r2SCAN+rVV10 predicts that CrO2Rb (P63/mmc, #194) has a heat of formation of -2.1 eV atom⁻¹.
r2SCAN+rVV10 predicts that BaP2 (P21/c, #14) has a mass per unit volume of 4.14 g/cm³, a ΔE vs. competing phases of -5 meV atom⁻¹ and a cohesive energy E_c of 4.12 eV atom⁻¹.
PBE predicts that Y3Os8B6 (Fmmm) has a heat of formation of -0.4 eV atom⁻¹.
r2SCAN predicts that EuB2 (P6/mmm) has a cell volume per atom of 13 A^3/atom.
G0W0 from r2SCAN gives BeO3Si (Aem2, #39) (gap: G0W0, wavelength: 160, thickness: 500) a one-shot GW gap E_g to which the spectrum is adjusted of 9.33 eV.
HSE06 predicts that ordered Mg0.5Cd0.5Te (R3m, #160) has a theoretical energy band gap of 2.2 eV.
r2SCAN+rVV10 predicts that LaN4SrTc (Pnma, #62) has a mass per unit volume of 5.78 g/cm³, a ΔE vs. competing phases of 8 meV atom⁻¹ and a cohesive energy E_c of 5.68 eV atom⁻¹.
r2SCANh gives As2HgO6 (P-31m, #162) a heat of formation of -1.1 eV atom⁻¹.
HSE06 predicts that MgN2Si (R-3m, #166) has a theoretical minimum direct energy gap of 6.82 eV, a mass per unit volume of 4.01 g/cm³ and a ΔE vs. competing phases of 272 meV atom⁻¹. In the lab, MgN2Si (Pna21) shows a smallest direct gap of 6.35 eV (film, optical transmittance) and a density of 3140 kg/m³ (ceramic, 300 K).
PBE predicts that Cs3GdS6 (R32, #155) has a mass per unit volume of 3.04 g/cm³, a ΔE vs. competing phases of 84 meV atom⁻¹ and a cohesive energy E_c of 3.51 eV atom⁻¹.
PBE predicts that O5V2 (Pmmn, #59) has a net magnetic moment μ of 0.0 μ_B/atom.
AFQMC on cohesion (against r2SCAN) predicts that Be4O7Te (F-43m, #216) has an AFQMC correction to E_coh of -0.08 eV atom⁻¹.
r2SCAN gives Be2Re3Si4 (Fddd, #70) a heat of formation of -0.4 eV atom⁻¹.
r2SCAN+rVV10 predicts that Ag2S (Cmcm, #63) has a cell volume per atom of 19 A^3/atom. Measurements on Ag2S (P21/c) find a volume of 17.97 Å³/atom (diffraction).
r2SCAN+U predicts that CsMn3O4 (P-62c, #190) has a cell volume per atom of 18 A^3/atom.
r2SCAN gives PtRh3Si4Y2 (Ibam, #72) a mass per unit volume of 8.05 g/cm³, a ΔE vs. competing phases of 25 meV atom⁻¹, a cohesive energy E_c of 6.06 eV atom⁻¹ and an electronic density of states at the Fermi level N(E_F) of 0.39 per eV per atom.
r2SCAN+rVV10 predicts that Be3Cl5H (Cc, #9) has a heat of formation of -1.4 eV atom⁻¹.
r2SCAN gives Li3AlF6 (R3) an optical dielectric constant calculated with r2SCAN of 1.94.
PBE predicts that CePt3 (Pm-3m) has a shear modulus of elasticity of 65.6 GPa and a tensile modulus of 175 GPa.
r2SCAN predicts that Lu2O6W (P-31c, #163) has a cell volume per atom of 13 A^3/atom. When Lu2O6W (P2/c) is measured, the volume is 11.96 Å³/atom (300 K, diffraction).
PBE predicts that Cs2F6Ti (P-3m1, #164) has a mass per unit volume of 3.95 g/cm³, a ΔE vs. competing phases of -75 meV atom⁻¹ and a cohesive energy E_c of 4.80 eV atom⁻¹. Experimentally, it has a density of 4.1 g/cm³.
r2SCAN predicts that ReSiO4 (I41md) has a cell volume per atom of 10 A^3/atom.
r2SCAN gives Bi4FeS7 (C2/m) a net magnetic moment μ of 0.0 μ_B/atom.
r2SCAN+rVV10 predicts that K2O3Sn (Cmc21, #36) has a cell volume per atom of 17 A^3/atom. Experimentally, K2O3Sn (Pnma) has a volume of 17.66 Å³/atom (diffraction).
PBE predicts that LiMg3Sn2 (Pn-3m, #224) has a cell volume per atom of 26 A^3/atom.
r2SCAN gives Fe2Ge2La (I4/mmm, #139) a largest local moment of 2.86 μ_B, a magnetic polarization J of 0.69 T, a magnitude of the spin polarisation of the Fermi-level density of states of 41 % and an E(lowest non-FM order) − E(FM) of 11.9 meV per magnetic atom.
r2SCAN+U gives Fe2O5Ti (Cc, #9) a cell volume per atom of 11 A^3/atom. Experiment gives Fe2O5Ti (C2/c) a volume of 10.43 Å³/atom (diffraction).
PBE gives BeO3Zn2 (Cmc21, #36) a K_0 of 152 GPa.
r2SCAN+rVV10 gives zinc blende CdO a heat of formation of -1.2 eV atom⁻¹. In experiments on CdO (fcc, Fm-3m), the formation enthalpy is -258.2 kJ/mol (298 K).
r2SCAN predicts that Be2GdScSi2 (P-6m2, #187) has a mass per unit volume of 4.64 g/cm³, a ΔE vs. competing phases of 5 meV atom⁻¹, a cohesive energy E_c of 4.81 eV atom⁻¹ and an electronic density of states at the Fermi level N(E_F) of 0.31 per eV per atom.
r2SCAN+rVV10 predicts that BaC3FeN3 (P63/m, #176) (remark: the magnetic order is undecided) has a largest local moment of 1.07 μ_B, a magnetic polarization J of 0.00 T, a magnitude of the spin polarisation of the Fermi-level density of states of 0.0 % and an E(lowest non-FM order) − E(FM) of 0.0 meV per magnetic atom.
PBE gives PdGa (Pm-3m) a net magnetic moment μ of 0.0 μ_B/atom.